Simulation summary

trigonal ScTi<sub>2</sub>Se<sub>6</sub> (P-31m), element: Mg; r²SCAN+rVV10; capacity on filling it with Mg 84 mAh/g
monoclinic Ba<sub>2</sub>CaMnSe<sub>4</sub> (P2<sub>1</sub>/m); DFT (r2SCAN); computed least direct gap 1.88 eV
orthorhombic ZnGaON (Pmc2<sub>1</sub>); hybrid DFT (HSE06); computed band gap 1.79 eV
triclinic TiNb<sub>2</sub>O<sub>4</sub> (P-1); DFT (r2SCAN); density 5.83 g/cm³; energy above competing phases 31 meV/atom; cohesive energy 6.82 eV/atom; states at Fermi level 0.09 per eV per atom
Cs4HgCdAsP (R3m); DFT (r2SCAN); bulk modulus 14 GPa
orthorhombic CaMg<sub>2</sub>Pd (Cmcm); derived from r²SCAN and from the RPA on formation and cohesion (on r²SCAN's orbitals); disagreement between the RPA's formation energy and the functional's 0.02 eV per atom
pyrochlore gadolinium zirconate; DFT (r2SCAN); volume 13.4 Å³ per atom
ZnSc2S4 (Pnma); DFT (r2SCAN); computed least direct gap 1.98 eV; vs measured: ZnSc2S4 (Fd-3m): band gap 2.1 eV (powder, 300 K, optical)